First-principles data

| Compound | Symmetry | Case | Theory | Remark | Result | experimental value |
|---|---|---|---|---|---|---|
| tungsten zirconium sulfide W<sub>2</sub>ZrS<sub>6</sub> | P3m1 | -0.5% equibiaxial strain in (0001) | DFT (LDA) | doubtful | density of states within about 0.2 eV of the Fermi level 0.129 states/eV per atom | - |
| L12 Fe<sub>3</sub>Pt | - | (001) biaxial strain, ε<sub>∥</sub> = +2.4%, ε<sub>⊥</sub> = 0 | WC | - | net magnetic moment 2.2 μB per atom | unstrained Fe0.75Pt0.25 (Pm-3m): saturation moment per atom 2.15 μB |
| wurtzite ZnS | P63mc | +1% uniaxial strain along [0001] | DFT-PBEsol | - | volume 19 Å³ per atom | unstrained ZnS (P63mc): volume 19.81 Å³/atom (diffraction) |
| ordered Sn<sub>0.5</sub>Ge<sub>0.5</sub>Se<sub>0.5</sub>S<sub>1.5</sub> | P1 | uniaxially strained by -0.5% along [001] | SevenNet-0 (machine-learned potential) | - | energy relative to the unstrained cell 0.043 meV/atom; uniaxial stress, positive in tension -0.094 GPa | - |
| W4S3Se5 | P3m1 | +0.75% uniaxial strain along [0001] | r2SCAN+rVV10 | - | energy relative to the unstrained cell 0.118 meV/atom; uniaxial stress, positive in tension 0.334 GPa | - |
| ordered Sc<sub>0.6</sub>In<sub>0.4</sub>N | C2/m | - | DFT-PBEsol | - | volume 12 Å³ per atom | - |
| ordered W<sub>0.5</sub>Mo<sub>0.5</sub>O<sub>2</sub> | P-6m2 | at a pressure of 4 GPa | rev-vdW-DF2 | - | lattice constant a 2.812 Å; lattice constant c 9.571 Å; density 8.708 g/cm³; mean distance to the nearest neighbour 2.037 Å; mean distance from the O site to its 3 nearest neighbours 2.037 Å | - |
| Fe-Pt-Pd compound FePtPd<sub>6</sub> | P4/mmm | - | DFT-PBEsol | - | density of states within about 0.2 eV of the Fermi level 1.153 states/eV per atom; spin polarisation near the Fermi level -22.51 %; largest spin moment on one atom 3.246 μB | - |
| AuSbSSe | Amm2 | at 1 GPa | PW91 | - | density of states within about 0.2 eV of the Fermi level 0.237 states/eV per atom; mean Fermi velocity 8.071 10⁵ m/s | - |
| ordered Hg<sub>0.5</sub>Zn<sub>0.5</sub>S<sub>0.5</sub>Se<sub>0.5</sub> | R3m | uniaxially strained by +1% along [0001] | DFT-PBEsol | - | volume 24 Å³ per atom | - |
| ordered Hg<sub>0.25</sub>Zn<sub>0.75</sub>S | P3m1 | (0001) biaxial strain, ε<sub>∥</sub> = +1.5%, ε<sub>⊥</sub> = 0 | PW91 | - | mean electron effective mass 0.11 electron masses | - |
| RbNaHI | P4mm | - | PBE+D3(BJ) | - | volume 33 Å³ per atom | - |
| Ni-Pd compound Ni<sub>3</sub>Pd | P-3m1 | - | DFT-PBEsol | - | density 10.07 g/cm³; mean distance to the nearest neighbour 2.482 Å; lattice constant a 2.563 Å; lattice constant c 32.76 Å; mean distance from the Ni site to its 12 nearest neighbours 2.522 Å | - |
| sphalerite-type CdSe | - | - | PBE+D3(BJ) | - | volume 29 Å³ per atom | CdSe (P63mc): volume 28.05 Å³/atom (diffraction) |
| cobalt palladium silicide Co<sub>3</sub>PdSi<sub>4</sub> | R3 | -1% equibiaxial strain in (10-10) | DFT-PBEsol | - | density of states within about 0.2 eV of the Fermi level 0.414 states/eV per atom; energy relative to the unstrained cell 2.732 meV/atom; mean in-plane stress, positive in tension -3.838 GPa | - |
| Ca-Mg-Co-Al compound CaMgCo<sub>2</sub>Al<sub>8</sub> | Cmmm | - | PET-OMat-S (machine-learned potential) | - | lowest optical phonon at the zone centre (negative if imaginary) 73.70 cm⁻¹ | - |
| Na2Mn2AsSb | P4mm | +2.4% uniaxial strain along [110] | TPSS | - | largest spin moment on one atom 3.573 μB | - |
| monoclinic VPtSe2Te2 | Pm, monoclinic | - | DFT (LDA) | doubtful | density of states within about 0.2 eV of the Fermi level 0.532 states/eV per atom; spin polarisation near the Fermi level 46.04 % | - |
| TaWSe<sub>2</sub>Te<sub>2</sub> | P-6m2 | - | rev-vdW-DF2 | - | volume 24 Å³ per atom | - |
| cubic perovskite CaTiO<sub>3</sub> | - | - | DFT (r2SCAN) | doubtful | hole mass (harmonic mean over directions) 1.173 m_e | - |
| vanadium niobium tantalum silicide VNbTa<sub>2</sub>Si<sub>2</sub> | Amm2 | at a pressure of 6 GPa | DFT (LDA) | - | volume 15 Å³ per atom | - |
| ordered Hf<sub>0.5</sub>Zr<sub>0.5</sub>Si<sub>2</sub>N<sub>4</sub> | Pm | - | PET-OMAD-S (machine-learned potential) | - | lowest optical phonon at the zone centre (negative if imaginary) 87.48 cm⁻¹ | - |
| LuYAl2O6 | R32 | - | DFT (r2SCAN) | - | volume 10 Å³ per atom | - |
| Co-Pt-Cu compound CoPt<sub>3</sub>Cu<sub>3</sub> | Imm2 | +0.75% equibiaxial strain in (001) | DFT-PBEsol | - | density of states within about 0.2 eV of the Fermi level 1.183 states/eV per atom; spin polarisation near the Fermi level -41.34 %; largest spin moment on one atom 1.732 μB; energy relative to the unstrained cell 1.039 meV/atom; mean in-plane stress, positive in tension 1.912 GPa | - |